DFT results

Zr$_{9}$C (C2/m, No. 12) / r2SCAN / average volume per atom: 21.4 Å³/atom
Ta$_{10}$Pt$_{18}$B$_{9}$ (P$\bar{3}$m1, No. 164), spin polarization neglected / r2SCAN / average volume per atom: 13.4 Å³/atom
NaAgSn$_{2}$F$_{10}$·2H$_{2}$O (P1, No. 1) / r2SCAN / average volume per atom: 12.6 Å³/atom
Hf(CO$_{3}$)$_{2}$ (hafnium carbonate) (P$\bar{3}$, No. 147) / r²SCAN+rVV10 / average volume per atom: 11.6 Å³/atom
8H-silicon carbide / r²SCANh / average volume per atom: 10.3 Å³/atom; vs measured: volume 10.34 Å³/atom (8-layer polytype, diffraction)
Co$_{4}$Ni$_{7}$Zn (P4/mmm, No. 123) / r2SCAN / average volume per atom: 10.8 Å³/atom
cubic antimony(III) oxide / r2SCAN / average volume per atom: 18.0 Å³/atom; vs measured: volume 17.34 Å³/atom (diffraction)
CdZnSnSbAsTe (P3m1, No. 156) / r²SCAN+rVV10 / average volume per atom: 30.1 Å³/atom
Ga (gallium) (R$\bar{3}$m, No. 166), spin polarization neglected / r²SCAN+rVV10 / average volume per atom: 21.4 Å³/atom; vs measured: Ga (Cmcm): volume 18.63 Å³/atom (220 K, diffraction)
ErFe3N4 (Cmc21) / r2SCAN / average volume per atom: 12.1 Å³/atom
CoAu2Mo2Te5 (P21/m) / r²SCAN+rVV10 / average volume per atom: 23.0 Å³/atom
Nb$_{2}$Mn$_{3}$Zn (P6$_{3}$/mmc, No. 194) / r2SCAN / average volume per atom: 14.8 Å³/atom